Task: estimate the r2SCAN+D3(BJ) result for BiSbSe3 [C2/m].
Answer: theoretical minimum direct band gap 0.347 eV

Q: What does GLLB-SC give for MgPbZnS3 [Imm2] (at 6 GPa)?
A: The theoretical minimum direct band gap is 2.157 eV.

Q: What does HSE06@PBE give for SrGeO$_3$ [#155]?
A: The theoretical minimum direct band gap is 3.007 eV.
In experiments on SrGeO3 (cubic perovskite, Pm-3m), the smallest direct gap is 3.5 eV.

Task: estimate the LDA result for cubic SrF2 [Fm-3m] (-1.5% biaxial strain in the (001) plane).
Answer: theoretical minimum direct band gap 7.121 eV

Q: What does HSE06@PBE give for GeCSe$_4$ [#9] (shear strain of +3.38% between the [100] and [010] directions)?
A: The theoretical minimum direct band gap is 1.994 eV.

Q: What does HSE06@PBE give for PbZrO$_3$ [#99]?
A: The theoretical minimum direct band gap is 3.737 eV.

Q: What does LDA give for Sn$_2$S$_3$Se [#44] (uniaxial [100] strain of -1.2%)?
A: The theoretical minimum direct band gap is 0.517 eV.

Task: estimate the r²SCAN result for LaLuSc2O6 [I-42m].
Answer: theoretical minimum direct band gap 3.896 eV